Calculated properties

Task: estimate the WC result for rock-salt YS (Fm-3m, No. 225) (at 6 GPa).
Answer: calculated VBM–CBM gap 0.00 eV
In the lab, YS (Fm-3m) at ambient pressure shows a band gap of 0 eV (a metal, no gap).

Q: What does HSEsol give for a two-dimensional (2D) nanosheet of AuHO2?
A: The calculated minimum direct energy gap is 3.474 eV.

Q: What does PET-OMAD-S (machine-learned potential) give for La2MoO6 (I-42m, No. 121)?
A: The cell volume per atom is 16.9 Å^3/atom.
In experiments on La2MoO6 (I-42m), the volume is 14.85 Å³/atom (diffraction).

Q: What does GGA-PBE give for ScGaN2 (R-3m, No. 166) (on the lattice of ScAlN2)?
A: The modulus of rigidity (Hill average) is 151.9 GPa, the Young's modulus E in the Hill approximation is 381.6 GPa, the C11 is 492.0 GPa, the C12 is 162.7 GPa and the C13 is 132.4 GPa.

Task: estimate the GLLB-SC result for GaScAl2O6 (R3, No. 146) (-2.25% biaxial strain in the (0001) plane, other dimensions held) (remark: doubtful).
Answer: harmonic average of the effective mass of holes over crystal directions 1.859 m_0

Task: estimate the GGA-PBEsol result for Ba2TiSnO6 (Amm2, No. 38) (remark: doubtful).
Answer: harmonic average of the effective mass of holes over crystal directions 1.072 m_0

Q: What does SevenNet-0 (machine-learned potential) give for FePtNi6 (P4/mmm, No. 123)?
A: The compression modulus is 211 GPa.

Q: What does GLLB-SC give for In3AlN4 (C2/m, No. 12)?
A: The calculated minimum direct energy gap is 1.910 eV.

Task: estimate the CHGNet 0.3.0 (machine-learned potential) result for purple plague (AuAl2) (Fm-3m, No. 225).
Answer: compression modulus 106 GPa

Q: What does DFT-LDA give for BAs (P63/mmc, No. 194) (+1.5% biaxial strain in the (0001) plane)?
A: The lowest optical phonon frequency at Γ (imaginary shown as negative) is 23.85 cm^-1.

Task: estimate the GGA-PBE result for Ba2ZrTiO6 (P4mm, No. 99).
Answer: cell volume per atom 14.3 Å^3/atom

Task: estimate the mBJ result for YAlO3 (Imma).
Answer: calculated minimum direct energy gap 5.596 eV